Within PBE0, Na6Si3OS8 (P21/c) is found to have a volume per atom of 22.3 Å3/atom.
CsBiGeS4 (P21/c) was studied in HSE06+D3, where its volume per atom equals 27.1 Å3/atom. When CsBiGeS4 (P21/c) is measured, the volume is 28.72 Å³/atom (153 K, diffraction).
Within LDA, orthorhombic NdFeO3 is found to have a volume per atom of 10.6 Å3/atom. Measurements on it find a volume of 11.82 Å³/atom (293 K, diffraction).
Within revPBE, defect chalcopyrite ZnGa2S4 (I-4) is found to have a volume per atom of 22.4 Å3/atom.
B1 LaP was studied in PBE+D3, where its volume per atom equals 26.8 Å3/atom. Experimentally, LaP (Fm-3m) has a volume of 27.34 Å³/atom (diffraction).
Within vdW-DF3-opt2, NbPt3 (P21/m) is found to have a volume per atom of 15.7 Å3/atom. Experiment gives NbPt3 (P21/m) a volume of 15.35 Å³/atom (diffraction).
Tb3Fe5O12 (Ia-3d) was studied in r2SCAN+rVV10, where its volume per atom equals 11.7 Å3/atom. As measured, it has a volume of 12.02 Å³/atom (diffraction).
natrotantite (Na2Ta4O11) was studied in r2SCANh, where its volume per atom equals 11.9 Å3/atom. When it is measured, the volume is 11.92 Å³/atom (293 K, diffraction).
Within r²SCAN, C15 HfV2 (Fd-3m) is found to have a volume per atom of 16.7 Å3/atom. Experimentally, it has a volume of 16.54 Å³/atom (diffraction).
Within MS2, C14 Laves phase TaFe2 is found to have a volume per atom of 12.8 Å3/atom.
chalcopyrite ZnSnAs2 (I-42d) was studied in HSEsol, where its volume per atom equals 24.7 Å3/atom. When ZnSnAs2 (I-42d) is measured, the volume is 25.04 Å³/atom (diffraction).
L12 ScAl3 (Pm-3m) was studied in PBE0, where its volume per atom equals 17.1 Å3/atom.
Within HSE06+D3, CaC2-type LuC2 (I4/mmm) is found to have a volume per atom of 12.4 Å3/atom.
rock salt EuSe (Fm-3m) was studied in r²SCAN, where its volume per atom equals 28.3 Å3/atom. In the lab, EuSe (Fm-3m) shows a volume of 29.66 Å³/atom (diffraction).
Within vdW-DF3-opt2, γ-WO3 is found to have a volume per atom of 13.1 Å3/atom. Experiment gives it a volume of 13.22 Å³/atom (diffraction).
AlB2-type MgB2 (P6/mmm) was studied in MACE-MPA-0 (a learned potential that was trained on PBE), at its own relaxed structure and not DFT's, where its volume per atom equals 9.5 Å3/atom. Experimentally, it has a volume of 9.68 Å³/atom (diffraction).